Within r2SCAN+U+rVV10, SrNi2(PO4)2·2H2O (No. 12) is found to have a D_calc of 4.00 g/cm^3. RaBaTiTcO6 (No. 8) was studied in r2SCAN+rVV10, where its maximum magnetic moment on an individual atom equals 1.49 Bohr magnetons, its saturation magnetization equals 0.00 T and its min(E_non-FM) − EFM equals -387 meV per magnetic atom. In the lab, TiZn2 (P63/mmc) shows a volume of 15.19 Å³/atom (diffraction). Within r2SCAN+D4, TiZn2 (No. 160) is found to have a V/N of 14.9 Å³ per atom. CaCrSb (No. 129) (double counting: following, kelvin: 600) was studied in PBEsol+DMFT at 600 K, paramagnetic, where its DMFT spectral gap in the paramagnetic state equals 0.3 eV, its largest PM-state long-lived site magnetic moment along one axis calculated with DMFT equals 4.6 Bohr magnetons and its maximum root-mean-square z component of the instantaneous local moment in DMFT equals 4.61 Bohr magnetons. Within r2SCAN+rVV10, Ag2Pb3Se4 (No. 166) is found to have a formation energy per atom of -0.47 eV per atom. In the lab, CaZn2P2 (P-3m1) shows a volume of 19.31 Å³/atom (diffraction). Within HSE06, CaZn2P2 (No. 164) is found to have a V/N of 19.3 Å³ per atom. CsTlPb (P1) (no spin) was studied in r2SCAN, where its V/N equals 44.9 Å³ per atom. cubic Laves phase LaNi2 was studied in PBE, where its D_calc equals 8.48 g/cm^3, its signed distance to the hull of all other phases (positive above) equals 23 meV/atom, its E_coh equals 4.90 eV per atom and its electronic DOS g(EF) equals 0.52 per eV per atom.